## SnSiO4 (P-421m)
PBE0@PBE results
calculated minimum direct band gap: 4.654 eV

## Cd8S5Se3 (P3m1)
HSE06@PBE results
calculated minimum direct band gap: 1.559 eV

## RbAu (Pm-3m)
RPBE results
calculated minimum direct band gap: 2.158 eV

## MgSnN2 (P3m1), with the lattice vectors of MgGeN2
hybrid DFT (HSE06) results
calculated minimum direct band gap: 1.392 eV
expt.: unstrained MgSnN2 (alloy, Fm-3m): band gap = 2.3 eV

## Cs2ZnSeSO6 (R-3m)
DFT-LDA results
calculated minimum direct band gap: 3.731 eV

## vacancy-ordered double perovskite Rb2ZrCl6
BLYP results
calculated minimum direct band gap: 3.454 eV

## CuPt-ordered Ga2PAs (R3m)
B3LYP results
calculated minimum direct band gap: 2.151 eV
expt.: GaP0.5As0.5 (alloy, F-43m): smallest direct gap = 2.04 eV (polycrystal, 1e+17 carriers per cm³, 300 K, electroreflectance)

## cubic PbTiO3
PW91 results
calculated minimum direct band gap: 1.661 eV

## PtHgO2 (P21/c), -1% uniaxial strain along [010]
DFT (PBEsol) results
calculated minimum direct band gap: 0.934 eV

## CdZnPt2F12 (P-1), under biaxial strain of -4.5% in the (001) plane, other dimensions fixed
PBE+rVV10L results
calculated minimum direct band gap: 2.132 eV

## CaCd2P2 (P-3m1), -0.8% uniaxial strain along [11-20]
rSCAN results
calculated minimum direct band gap: 1.243 eV
expt.: unstrained CaCd2P2 (P-3m1): band gap = 1.58 eV (powder, photoluminescence)

## K5Cl4Br (R-3m)
DFT (PBE) results
calculated minimum direct band gap: 4.705 eV

## KAgBr2 (P-3m1), biaxially strained by -1.5% in the (0001) plane
HSE06@PBE results
calculated minimum direct band gap: 3.694 eV

## CdZnSSe (P3m1), biaxially strained by +1% in the (0001) plane
GLLB-SC results
calculated minimum direct band gap: 2.135 eV
expt.: Cd0.5Zn0.5S0.5Se0.5 (wurtzite, P63mc): band gap = 2.45 eV (film, 300 K, optical transmission)

## Zn2As2O7 (C2/m), biaxially strained by +1.5% in the (100) plane
PBE0@PBE results
calculated minimum direct band gap: 4.546 eV

## Ag6SiWO8 (R3)
hybrid DFT (HSE06) results
calculated minimum direct band gap: 2.127 eV

## NaCa2LaTi4O12 (P-42m), biaxially strained by +1.6% in the (100) plane
DFT (PBE) results
calculated minimum direct band gap: 1.881 eV

## HgBrI (P-4m2)
GW (G0W0 from PBE) results
calculated minimum direct band gap: 1.664 eV
expt.: HgBrI (alloy, Cmc21): band gap = 2.7 eV (approximate absorption edge from UV-vis diffuse reflectance)

## alpha-GeTe (R3m)
WC results
calculated minimum direct band gap: 0.522 eV

## TaNbO5 (P2/m), biaxially strained by -1.5% in the (001) plane
DFT (PBEsol) results
calculated minimum direct band gap: 2.667 eV

## Al4Se3S (P3m1)
HSE06@PBE results
calculated minimum direct band gap: 3.052 eV

## Li4SiGeO6 (Cm), uniaxial strain ∥ [001]: +1.2%
HSE06@PBE results
calculated minimum direct band gap: 6.361 eV

## AlAs
HSE06+SOC results
calculated minimum direct band gap: 2.542 eV
expt.: smallest direct gap = 3.0 eV (298 K)

## gamma-ZnCl2
PBE0 results
calculated minimum direct band gap: 6.085 eV